Within GFN1-xTB (tight binding), B2NP (space group P3m1, no. 156) is found to have a cell volume per atom of 9.0 Å^3/atom.

AlSb (aluminum antimonide) was studied in DFT (PBEsol), where its cell volume per atom equals 29.2 Å^3/atom. Experiment gives it a volume of 28.86 Å³/atom (diffraction).

Cs2LiBiCl6 (space group Fm-3m, no. 225) was studied in DFT (PBEsol), where its cell volume per atom equals 28.8 Å^3/atom.

NbTi3N4 (space group Cmmm, no. 65) was studied in DFT (PBEsol), where its cell volume per atom equals 9.6 Å^3/atom.

Within PBE+D4, magnesite (magnesium carbonate) ((0001)-plane biaxial strain: +1%) is found to have a cell volume per atom of 9.8 Å^3/atom. As measured, unstrained MgCO3 (R-3c) has a volume of 9.32 Å³/atom (diffraction).

Na (space group Im-3m) was studied in DFT (r2SCAN), where its cell volume per atom equals 37.7 Å^3/atom. In the lab, it shows a volume of 39.49 Å³/atom (293 K, diffraction).

Within DFT (PBEsol), wurtzite cadmium sulphide (space group P6_3mc, no. 186) is found to have a cell volume per atom of 24.8 Å^3/atom. As measured, it has a volume of 25.12 Å³/atom (diffraction).

Within DFT (PBE), C (carbon) (space group Fd-3m, no. 227) ((001)-plane biaxial strain: +1%) is found to have a cell volume per atom of 5.8 Å^3/atom. In the lab, unstrained C (Fd-3m) shows a volume of 5.67 Å³/atom (303 K, diffraction).

ZnAlInSe4 (space group I-4, no. 82) was studied in DFT-LDA, where its cell volume per atom equals 24.0 Å^3/atom.

TaSi3C4 (space group P3m1) was studied in DFT (r2SCAN), where its cell volume per atom equals 11.3 Å^3/atom.

TiRu3 (space group I4/mmm) was studied in DFT (PBEsol), where its cell volume per atom equals 13.8 Å^3/atom.

Within PET-OMAD-S (machine-learned potential), B2 ScZn is found to have a cell volume per atom of 18.0 Å^3/atom. As measured, it has a volume of 18.80 Å³/atom (diffraction).